Simulation summary

| crystal | space group | system | observed | functional | remark | result |
|---|---|---|---|---|---|---|
| PdSr₂O₃ | Immm, no. 71 | - | - | WC | doubtful: the gap is so narrow that the bands may be crossed or inverted | calculated electronic band gap 0.1 eV |
| L12 Pt3In | Pm-3m | - | - | LDA | - | DOS near EF (about ±0.2 eV) 0.719 states/eV per atom; Fermi-surface average of vF 4.069 10⁵ m/s |
| GaCaSiH | P3m1, no. 156 | +3% (0001) biaxial strain | - | PBEsol | - | Hill-averaged shear modulus GH 39.56 GPa; isotropic Young's modulus in the Voigt–Reuss–Hill (VRH) scheme 92.85 GPa; elastic modulus C11 130.7 GPa; elastic modulus C12 31.43 GPa; elastic modulus C13 19.44 GPa; elastic modulus C33 59.15 GPa |
| AlBNAs | R3m | -2% biaxial strain in the (0001) plane | - | PBEsol | - | Hill-averaged shear modulus GH 96.86 GPa; isotropic Young's modulus in the Voigt–Reuss–Hill (VRH) scheme 244.9 GPa; elastic modulus C11 356.0 GPa; elastic modulus C12 97.86 GPa; elastic modulus C13 70.59 GPa; elastic modulus C33 367.0 GPa |
| zircon-type lutetium vanadate | I4₁/amd, no. 141 | - | volume = 12.80 Å³/atom (298 K, diffraction) | PBEsol | - | V/N 13 A^3/atom |
| c-boron nitride | - | +1.5% (001) biaxial strain | - | PBEsol | - | E(ε) − E(0) 7.114 meV per atom; mean in-plane stress (negative in compression) 12.65 GPa |
| rock-salt calcium monoselenide | - | at a pressure of 3 GPa | CaSe (Fm-3m) at ambient pressure: bulk modulus = 51 GPa | PBEsol | - | bulk modulus B0 63 GPa |
| Pb2HgTe3 | P-3m1 | - | - | WC | without LO-TO splitting | top zone-centre optical mode 118 1/cm |